How well do first-principles methods describe CaV4O9 (P4/n)?

Lattice constant c. In the lab it is 5.008 Å (diffraction). Calculations give 5.191 Å with PBE+U.

Volume. Measurements give 12.42 Å³/atom (diffraction). Calculations give 12.32 Å³/atom with DFT-r2SCAN, 12.26 Å³/atom with r2SCANh, 12.6 Å³/atom with DFT-HSE06, 11.99 Å³/atom with r2SCAN+U+rVV10, 12.34 Å³/atom with r2SCAN+U and 13.17 Å³/atom with PBE+U.

Lattice constant a. Measurements give 8.333 Å (diffraction). Calculations give 8.427 Å with PBE+U.